First-principles data

rhombohedral NaAgTiWO6 [R3] by LDA+U => average volume per atom 11.0 Å³/atom
monoclinic WMoN [P2/m] by r²SCAN => average volume per atom 12.0 Å³/atom
hexagonal Ge3Sn3N8 [P-6] by GGA-PBEsol => average volume per atom 14.2 Å³/atom
tetragonal SrRu2As2 [I4/mmm] by PET-OMat-S (machine-learned potential) => average volume per atom 20.2 Å³/atom
hexagonal TaNbC2 [P-6m2] by GGA-PBEsol => average volume per atom 11.3 Å³/atom
tetragonal Ti2ZrSnO8 [I-4] by SevenNet-l3i5 (machine-learned potential) => average volume per atom 11.0 Å³/atom
monoclinic Ge3Si7C2 [Cm] by r²SCAN => average volume per atom 17.0 Å³/atom
orthorhombic SnGeSc2Sb2S8 [C222] by GGA-PBEsol => average volume per atom 22.1 Å³/atom
orthorhombic Cd2HgSTe2 [Imm2] by DFT-LDA => average volume per atom 30.4 Å³/atom
orthorhombic tridymite (SiO2) [C2221] by Vashishta (force field) => average volume per atom 14.4 Å³/atom [measured: volume = 15.08 Å³/atom (diffraction)]
Sc2AlN3 [C2/m] by GGA-PBEsol => average volume per atom 10.3 Å³/atom
rhombohedral Sn3SeS5 [R3] by PBE+D3(BJ) => average volume per atom 23.0 Å³/atom
orthorhombic NbZrTiN3 [Fmm2] by PET-MAD-S 1.6 (machine-learned potential) => average volume per atom 11.0 Å³/atom
monoclinic Bi2Sb2S3Te3 [Cm] by PET-OMAD-S+D3(BJ) (machine-learned potential) => average volume per atom 26.7 Å³/atom
SnSiO4 [P21] by GGA-PBEsol => average volume per atom 14.7 Å³/atom
rutile TiO2 by SevenNet-0 (machine-learned potential) => average volume per atom 10.7 Å³/atom [measured: volume = 10.41 Å³/atom (diffraction)]
trigonal SiAl2 [P-3m1] by MACE-MPA-0 (machine-learned potential) => average volume per atom 15.5 Å³/atom
wurtzite MgO [P63mc] by rigid-ion Morse (force field) => average volume per atom 12.1 Å³/atom [measured: MgO (Fm-3m): volume = 9.35 Å³/atom (300 K, diffraction)]
spinel CdAl2S4 by MACE-MPA-0 (machine-learned potential) => average volume per atom 19.8 Å³/atom [measured: CdAl2S4 (I-4): volume = 22.82 Å³/atom (diffraction)]
tetragonal Cs5Sr2Sb3 [I4/mmm] by GGA-PBEsol => average volume per atom 46.8 Å³/atom
monoclinic GeSi2N4 [Pm] by GFN1-xTB (tight binding) => average volume per atom 11.8 Å³/atom
zinc-blende AlP [F-43m] by SCAN => average volume per atom 20.5 Å³/atom
SnTe [R3m] by PET-OMAD-S (machine-learned potential) => average volume per atom 31.0 Å³/atom [measured: SnTe (Fm-3m): volume = 31.55 Å³/atom (diffraction)]
LaScSb [I4/mmm] by MACE-MPA-0 (machine-learned potential) => average volume per atom 28.8 Å³/atom
triclinic Ag2Mg4Ga2Se3S5 [P1] by GGA-PBEsol => average volume per atom 23.0 Å³/atom
tetragonal PdCuIn4 [I422] by GGA-PBE => average volume per atom 20.7 Å³/atom
hcp Fe [P63/mmc] by PET-OMAD-S (machine-learned potential) => average volume per atom 9.8 Å³/atom [measured: Fe (Im-3m): volume = 11.77 Å³/atom (300 K, diffraction)]
hexagonal KO [P-62m] by GGA-PBE => average volume per atom 18.9 Å³/atom [measured: KO (Cmce): volume = 19.10 Å³/atom (diffraction)]
trigonal CdZn5S3O3 [P3m1] by DFT-LDA => average volume per atom 15.5 Å³/atom
zinc-blende SiGe [F-43m] by DFT-LDA => average volume per atom 21.1 Å³/atom
As2Se3 [C2/m] by PET-OMat-S+D3(BJ) (machine-learned potential) => average volume per atom 23.2 Å³/atom [measured: volume = 23.13 Å³/atom (diffraction)]
monoclinic Be2Al3GaO8 [Pm] by MACE-MPA-0 (machine-learned potential) => average volume per atom 10.9 Å³/atom